r2SCAN meta-GGA gives Rh2O3(II)-type Al2O3 (remark: without LO-TO splitting) a highest optical phonon frequency at Γ of 814 cm-1. Experiment gives Al2O3 (corundum, R-3c) a highest zone-centre phonon of 751 cm⁻¹ (ceramic, Raman backscattering).
r2SCAN meta-GGA predicts that P2 Pd2 Sr1 [No. 139] (remark: without LO-TO splitting) has a highest optical phonon frequency at Γ of 386 cm-1.
r2SCAN meta-GGA gives CaMg2 [P63/mmc] (remark: without LO-TO splitting) a highest optical phonon frequency at Γ of 286 cm-1.
r2SCAN meta-GGA predicts that K3Ho(PO4)2 [P21/m] (remark: without LO-TO splitting) has a highest optical phonon frequency at Γ of 1112 cm-1.
r2SCAN meta-GGA gives Ga4 Ir4 Sr3 [No. 217] (remark: without LO-TO splitting) a highest optical phonon frequency at Γ of 268 cm-1.
r2SCAN meta-GGA predicts that Ca1 N4 Si2 Zn1 [No. 82] (remark: without LO-TO splitting) has a highest optical phonon frequency at Γ of 912 cm-1.
r2SCAN meta-GGA predicts that Ba2 O2 Se1 Te1 Zn2 [No. 156] (remark: without LO-TO splitting) has a highest optical phonon frequency at Γ of 583 cm-1.
r2SCAN meta-GGA gives O9 P2 Te2 [No. 9] (remark: without LO-TO splitting) a highest optical phonon frequency at Γ of 1114 cm-1.
r2SCAN meta-GGA predicts that Cl3 Nd5 O10 Te2 [No. 12] (remark: without LO-TO splitting) has a highest optical phonon frequency at Γ of 843 cm-1.
r2SCAN meta-GGA predicts that Gd2 O11 Te4 [No. 15] (remark: without LO-TO splitting) has a highest optical phonon frequency at Γ of 787 cm-1.
r2SCAN+rVV10 gives Bi1 Sc1 Se3 [No. 160] (remark: without LO-TO splitting) a highest optical phonon frequency at Γ of 265 cm-1.
r2SCAN meta-GGA predicts that Ag1 Mg1 O7 P2 [No. 5] (remark: without LO-TO splitting) has a highest optical phonon frequency at Γ of 1184 cm-1.
r2SCAN meta-GGA predicts that Gd1 K3 O8 P2 [No. 11] (remark: without LO-TO splitting) has a highest optical phonon frequency at Γ of 1104 cm-1.
r2SCAN+rVV10 gives P4 Sr5 [No. 64] (remark: without LO-TO splitting) a highest optical phonon frequency at Γ of 376 cm-1.
r2SCAN meta-GGA gives Bi2 O9 Pb1 Ta2 [No. 63] (remark: has imaginary modes; without LO-TO splitting) a highest optical phonon frequency at Γ of 920 cm-1.
r2SCAN meta-GGA gives H1 O2 Tb1 [No. 11] (remark: without LO-TO splitting) a highest optical phonon frequency at Γ of 3808 cm-1.